Simulation summary

According to DFT-PBE, Ge₉Si₅ (space group R3m, rhombohedral) (-1.6% equibiaxial strain in (0001)) has a volume per atom of 22.0 A^3/atom.
According to MACE-MPA-0 (machine-learned potential), Sr3Sn2Te7 (space group I4/mmm) (at 2 GPa) has a volume per atom of 35.0 A^3/atom.
In experiments on SnO2 (P42/mnm), the volume is 11.92 Å³/atom (diffraction). At the DFT-r2SCAN level, tin dioxide (space group P6₄22, hexagonal) shows a volume per atom of 22.8 A^3/atom.
According to MACE-MPA-0 (machine-learned potential), HfVO₄ (space group I4₁md, tetragonal) has a volume per atom of 11.6 A^3/atom.
According to PET-OMat-S (machine-learned potential), HfGeTi2O8 (space group P422) has a volume per atom of 10.1 A^3/atom.
According to PET-OMat-S (machine-learned potential), ordered Sr₀.₅Ca₀.₅CuSb (space group P3̄m1, trigonal) (ε_[0001] = -2%, uniaxial) has a volume per atom of 24.6 A^3/atom.
Experimentally, unstrained La2CrO6 (C2/c) has a volume of 14.26 Å³/atom (diffraction). According to DFT-PBE, La₂CrO₆ (space group I4̄2m, tetragonal) (-1.5% equibiaxial strain in (001)) has a volume per atom of 15.8 A^3/atom.
According to PET-OMat-S (machine-learned potential), Al₄C₂Ge (space group R3m, rhombohedral) (under an applied pressure of 4 GPa) has a volume per atom of 13.9 A^3/atom.
At the DFT-r2SCAN level, TeMoO6 (space group P4/mbm) shows a volume per atom of 12.8 A^3/atom.
At the MEAM (force field) level, CuAu-type PtNi shows a volume per atom of 13.0 A^3/atom.
At the PBE+D3(BJ) level, Tl₄O₃ (space group P2₁/m, monoclinic) shows a volume per atom of 19.9 A^3/atom.
According to DFT-r2SCAN, InAl2GaN3Sb (space group P1) has a volume per atom of 15.6 A^3/atom.